First-principles data

Compound  Symmetry  Case  Theory  Remark  Result  measured
rhombohedral Na3VOS3  R3m  -  r²SCAN  -  ΔHf -1.5 eV/atom  -
KLa5In2N2  Pmma  (001) surface  PBE  -  workfunction 2.0 eV  -
MoS2 with Nb impurities at 10^20.32 cm⁻³, grown at 1100 °C under conditions corresponding to 0.85 on a scale from anion-poor (0) to anion-rich (1)  -  -  HSE06 defect energies with mass action  in holes, at the solubility limit  common logarithm of the doping limit per cubic centimetre 20.67  -
orthorhombic LaPt3S4  Pmmm  -  r2SCAN+rVV10  -  ΔHf -1.0 eV/atom  -
cubic lanthanum zinc titanate (La2ZnTiO6)  Fm-3m  -  r²SCAN  -  cell volume per atom 12 Å3/atom  La2ZnTiO6 (P21/c): volume = 12.33 Å³/atom (diffraction)
BaPdH2  P4/mmm  -  r²SCAN  -  cell volume per atom 15 Å3/atom  -
inverse perovskite Sc3InN  -  (100) face  r²SCAN  -  surface formation energy 1.5 J/m²  -
Al3Sc with 6% Ti for Sc  -  -  VASP (PBEsol), unrelaxed  -  glide-plane antiphase boundary energy γ_APB 655 mJ/m²; energy per unit area of an APB on the cross-slip plane 496 mJ/m²; solute-induced change in lattice parameter -0.816 %  -